compound	symmetry	case	theory	result	expt.
Ni2Sc2O7	Fd-3m, No. 227	V_O (q = 0)	r²SCAN+U	energy to create a vacancy of the most electronegative constituent 1.01 eV; total magnetic moment difference (cell with one vacancy minus perfect cell) 0.00 Bohr magnetons	-
V6MoTc2	I4/mmm	-	r²SCAN	bulk modulus K 235 GPa	-
Bi5Ru2O12	C2/m, No. 12	-	r²SCAN	magnetic moment per atom 0.0 Bohr magnetons per atom	-
NaLiSnTe2	Pnma	-	r²SCAN+rVV10	crystallographic density Dx 4.64 g cm⁻³; decomposition energy (negative if stable) 49 meV atom⁻¹; cohesive energy Ec 3.00 eV atom⁻¹	-
BaSrHfGeO6 (100)	F-43m, No. 216	-	r²SCAN	surface energy 1.2 J m-2	-
K3VO4	P6_3, No. 173	-	r²SCAN	volume per atom 22 Å^3/atom	K3VO4 (I-42m): volume = 17.82 Å³/atom (diffraction)
CaZrBi2	P-3m1, No. 164	-	r²SCAN+rVV10	crystallographic density Dx 7.57 g cm⁻³; decomposition energy (negative if stable) 21 meV atom⁻¹; cohesive energy Ec 4.04 eV atom⁻¹; DOS(EF) 0.37 per eV per atom	-
La3Bi5O8I4Br4	Cmm2, No. 35	-	a fit to the RPA's screening (on r²SCAN's bands)	screening wave vector 1.26 Å⁻¹	-